Computed values

We ran r2SCAN on hcp Ho (space group P6₃/mmc) and found that its bulk modulus is 43 GPa. Experiment gives it a bulk modulus of 40.2 GPa (hexagonal).
We ran PBE+U on skutterudite CoAs₃ and found that its bulk modulus is 111 GPa. In the lab, it shows a bulk modulus of 101 GPa (skutterudite).
We ran PBEsol on alpha-NbO2 (space group I41/a) and found that its bulk modulus is 227 GPa. Experimentally, it has a bulk modulus of 234.55 GPa (tetragonal, 298 K, isothermal, Hill average from single-crystal constants, ultrasonic pulse).
We ran HSEsol on orthorhombic Bi₂ZnB₂O₇ (space group Pba2) and found that its bulk modulus is 107 GPa.
When fcc PdH is calculated with SCAN, the bulk modulus is 195 GPa. In experiments on PdH (Fm-3m), the bulk modulus is 130 GPa (298 K, DAC XRD compression).
We ran PET-OMAD, Reuss's bound at 300 K, on a structure that the potential relaxed and DFT didn't on zinc-blende GaP (space group F-43m) and found that its bulk modulus is 77 GPa. When it is measured, the bulk modulus is 91.43 GPa.
We ran PET-MAD, Reuss's bound at 300 K, on a structure that the potential relaxed and DFT didn't on 413 MAX phase AlTi₄N₃ and found that its bulk modulus is 183 GPa. As measured, it has a bulk modulus of 216 GPa (MAX phase).
When zircon-type LuPO₄ is calculated with revPBE, Reuss's bound, as under hydrostatic pressure, the bulk modulus is 120 GPa. Experiment gives it a bulk modulus of 169.3 GPa (Hill average of elastic constants measured by Brillouin scattering).
We ran vdW-DF3-opt2 on Cu (space group Fm-3m) and found that its bulk modulus is 150 GPa. In experiments on it, the bulk modulus is 140 GPa (fcc).
We ran PBE0, Reuss's bound, as under hydrostatic pressure on CrOCl (space group Pmmn) and found that its bulk modulus is 2 GPa. When it is measured, the bulk modulus is 29 GPa (orthorhombic FeOCl-type layered ambient phase, single crystal, single-crystal x-ray diffraction in diamond anvil cell).
We ran revPBE on CaTi2O4-type MgCr₂O₄ and found that its bulk modulus is 171 GPa. Measurements on it find a bulk modulus of 185.4 GPa (with its pressure derivative fixed at 4, by x-ray diffraction under pressure).
We ran PBE0 on rock-salt HfC (space group Fm3̄m) and found that its bulk modulus is 248 GPa. Experiment gives it a bulk modulus of 241 GPa (298 K).
When monoclinic ZrO₂ (space group P2₁/c) is calculated with B3LYP, the bulk modulus is 205 GPa. When ZrO2 (P21/c) is measured, the bulk modulus is 210 GPa (ZrO2 type, 7-coordinated).
We ran B3LYP, Reuss's bound, as under hydrostatic pressure on xenotime TbPO₄ and found that its bulk modulus is 135 GPa.
We ran vdW-DF-cx on hcp Co (space group P6₃/mmc) and found that its bulk modulus is 240 GPa. Experimentally, Co (P63/mmc) has a bulk modulus of 191.4 GPa (300 K).
When Ti2GaN (space group P63/mmc) is calculated with PET-OMat, Reuss's bound at 300 K, on a structure that the potential relaxed and DFT didn't, the bulk modulus is 138 GPa. As measured, it has a bulk modulus of 189 GPa (hexagonal, fit to compression data up to about 50 GPa).